Calculated properties

[HISS+SOC] BiSbSe2Te (P21/m): calculated bandgap = 0.59 eV [measured: BiSbSe2Te (alloy, R-3m): band gap 0.26 eV (5 K, onset of infrared transmittance)]
[hybrid DFT (HSE06)] (112̄0)-oriented BaCdOPo surface (P6₃mc, #186), d_slab = 11.1 Å: calculated bandgap = 2.20 eV
[hybrid DFT (HSE06)] Ca2Pt2Cd (Immm), (010) surface, 8.7 Å film: calculated bandgap = 0.00 eV
[hybrid DFT (HSE06)] intermetallic Pt₄Au (I4/m, #87): calculated bandgap = 0.00 eV
[hybrid DFT (HSE06)] intermetallic BaYBi (I4/mmm, #139): calculated bandgap = 0.00 eV
[HISS] intermetallic MgZrSn, (001)-oriented film, film thickness ~8 Å, plane indexed on the ordered lattice, Pb replacing the outermost Sn atoms: calculated bandgap = 0.00 eV
[hybrid DFT (HSE06)] Zr2PtNi (Pmn21): calculated bandgap = 0.00 eV
[DFT (PBEsol)] intermetallic CaRuSn (P4/nmm, #129): calculated bandgap = 0.00 eV
[hybrid DFT (HSE06)] cesium beryllium phosphide (Cs₄BeP₂) (R3̄m, #166): calculated bandgap = 1.67 eV
[DFT (PBEsol)] (001)-oriented intermetallic CoPt₂ surface (I4₁/amd, #141), d_slab = 17.2 Å: calculated bandgap = 0.00 eV
[HSEsol] RbFeMo2O8 (P-3), (10-10) surface, 14.8 Å film (remark: not the ground state): calculated bandgap = 2.38 eV
[hybrid DFT (HSE06)] (101̄0)-oriented Ti₂NSb surface (P6₃/mmc, #194), d_slab = 13.9 Å: calculated bandgap = 0.00 eV
[hybrid DFT (HSE06)] NaAg₂AsO₄ (I4̄2m, #121): calculated bandgap = 2.24 eV
[HISS+SOC] Sb₂SSeI₂ (Pm, #6): calculated bandgap = 1.35 eV
[hybrid DFT (HSE06)] (101)-oriented intermetallic Mg₅Pd₄Ni surface (P4/mmm, #123), d_slab = 11.8 Å: calculated bandgap = 0.00 eV
[DFT (r2SCAN)] lithium thallium gallium fluoride (LiTl₂GaF₆) (P3̄m1, #164): calculated bandgap = 5.32 eV
[MS1] potassium gold chloride (KAuCl₂) (P6₃/mmc, #194): calculated bandgap = 3.99 eV
[DFT (r2SCAN)] (100)-oriented intermetallic Co₂NiAl surface (I4̄m2, #119), d_slab = 7.3 Å: calculated bandgap = 0.00 eV
[DFT (PBEsol)] LuFeNO (P4/mmm), (110) surface, 9.2 Å film: calculated bandgap = 0.00 eV
[hybrid DFT (HSE06)] (001)-oriented intermetallic V₂Mo₅ surface (C2/m, #12), d_slab = 20.4 Å: calculated bandgap = 0.00 eV
[hybrid DFT (HSE06)] Zn2SnSiN4 (Pmn21), (010) surface, 11.2 Å film: calculated bandgap = 2.50 eV
[SOGGA] intermetallic Sr₂Zn₆Ga₃, (101̄0)-oriented film, ~13 Å thick, indexed on the ordered crystal's axes: calculated bandgap = 0.00 eV
[hybrid DFT (HSE06)] copper hafnium phosphide (Cu₂HfP₂) (P3̄m1, #164): calculated bandgap = 0.00 eV
[hybrid DFT (HSE06)] intermetallic TaIrRh (P6₃/mmc, #194): calculated bandgap = 0.00 eV